Simulation summary

At the DFT-PBEsol level, PbCd6HgSe8 [Pm] ((001) biaxial strain, ε = +0.5%) shows a volume of 29.6 Å³/atom.
According to MACE-MPA-0 (machine-learned potential), RhAl7 [Pmmm] has a volume of 15.5 Å³/atom.
According to DFT (LDA), ScYN2 [C2/m] has a volume of 12.5 Å³/atom.
At the LAK level, InAl4N5 [R3m] (constrained to the InGa4N5 lattice) shows a hole mass (harmonic mean over directions) of 0.764 m_e.
According to CHGNet 0.3.0 (machine-learned potential), NiAs-type NiS has a lowest optical phonon at the zone centre (negative if imaginary) of -150.8 cm⁻¹.
At the SevenNet-l3i5 (machine-learned potential) level, Cd2TiSiO6 [P4/mmm] shows an elastic constant C44 of 92.01 GPa.
According to SevenNet-l3i5 (machine-learned potential), ScGaN2 [P-4m2] (remark: without LO-TO splitting) has a highest zone-center phonon of 614 cm-1.
Measurements on unstrained BaTiO3 (P4mm) find a volume of 12.86 Å³/atom (diffraction). At the WC level, tetragonal BaTiO3 [P4mm] ((100) biaxial strain, ε = -0.5%) shows a volume of 12.6 Å³/atom.
When unstrained NiSi (P213) is measured, the bulk modulus is 161 GPa (powder, diamond anvil cell XRD at room temperature). At the PET-OMat-S (machine-learned potential) level, NiSi [P2_13] (constrained to the RuSi lattice) shows a bulk modulus of 49 GPa.
In experiments on GaAs (F-43m), the shear modulus is 47 GPa (polycrystal, 298 K) and the Young's modulus is 119 GPa (single crystal). At the GFN1-xTB (tight binding) level, wurtzite GaAs shows a shear modulus (Hill average) of 29.97 GPa, a Young's modulus (Hill average) of 76.21 GPa, an elastic constant C11 of 98.91 GPa, an elastic constant C12 of 38.05 GPa, an elastic constant C13 of 27.23 GPa and an elastic constant C33 of 117.2 GPa.
At the DFT-PBEsol level, Mn2SSe [P-6m2] (+1% uniaxial strain parallel to [1-100]) shows a mean transverse strain of -0.074 %.
At the DFT (r2SCAN) level, Ni4GeSi [P-6m2] shows a lattice constant a of 3.926 Å, a lattice constant c of 4.986 Å, a density of 8.371 g/cm³ and a mean distance to the nearest neighbour of 2.327 Å.
According to DFT-PBEsol, a two-dimensional crystal of FeSe (+1% equibiaxial in-plane strain) (remark: doubtful) has a density of states within about 0.2 eV of the Fermi level of 0.679 states/eV per atom, an energy relative to the unstrained cell of 1.677 meV/atom and a mean in-plane stress, positive in tension of 0.838 N/m.
Experiment gives Si (Fd-3m) a volume of 20.02 Å³/atom (298 K, diffraction). According to DFT (LDA), Si-I has a volume of 19.7 Å³/atom.
According to PET-OMat-S (machine-learned potential), MnZr2Al [Fm-3m] has a volume of 17.9 Å³/atom.
At the DFT-PBEsol level, InGaAlN3 [P3m1] (+1.5% biaxial strain in the (0001) plane, other dimensions held) shows an energy relative to the unstrained cell of 6.417 meV/atom and a mean in-plane stress, positive in tension of 5.555 GPa.
According to SCAN, Cu2CoSnS4 [Fmm2] ((001) biaxial strain, ε = +2%) has a magnetic moment of 0.00 μB/atom.
According to DFT-PBE, Cd2SSe [P3m1] has a lowest optical phonon at the zone centre (negative if imaginary) of 35.70 cm⁻¹.
At the r2SCAN+D3(BJ) level, TaGe2Sb [P3m1] shows a formation energy of 0.37 eV/atom.
At the DFT-PBE level, LiAg4Sb2 [R-3m] shows a density of 7.769 g/cm³, a mean distance to the nearest neighbour of 2.886 Å, a lattice constant a of 4.755 Å, a lattice constant c of 22.34 Å and a mean distance from the Li site to its 14 nearest neighbours of 3.277 Å.
According to DFT-PBEsol, MgCd2SnS4 [P3m1] (constrained to the MgCd2ZnS4 lattice) has a theoretical band gap of 0.70 eV.
At the DFT-PBE level, PtNi2CuAl2 [P4mm] shows a density of states within about 0.2 eV of the Fermi level of 0.451 states/eV per atom, a Drude plasma energy (mean over directions) of 5.221 eV, a Drude plasma energy (in the basal plane) of 5.503 eV, a Drude plasma energy (along c) of 4.607 eV, a resistivity times mean free path, ρλ (mean over directions) of 10.05 10⁻¹⁶ Ω m² and a resistivity times mean free path, ρλ (in the basal plane) of 9.015 10⁻¹⁶ Ω m².
At the MACE-MPA-0 (machine-learned potential) level, NaHP2O6 [R32] shows a formation energy of -1.37 eV/atom.
Measurements on FeO (wüstite, Fm-3m) find a density of 5.9 g/cm³. At the DFT-PBE level, B8 FeO [P6_3/mmc] (remark: not the ground state) shows a density of 6.005 g/cm³, a mean distance to the nearest neighbour of 2.159 Å, a lattice constant a of 2.903 Å, a lattice constant c of 5.444 Å and a mean distance from the O site to its 6 nearest neighbours of 2.159 Å.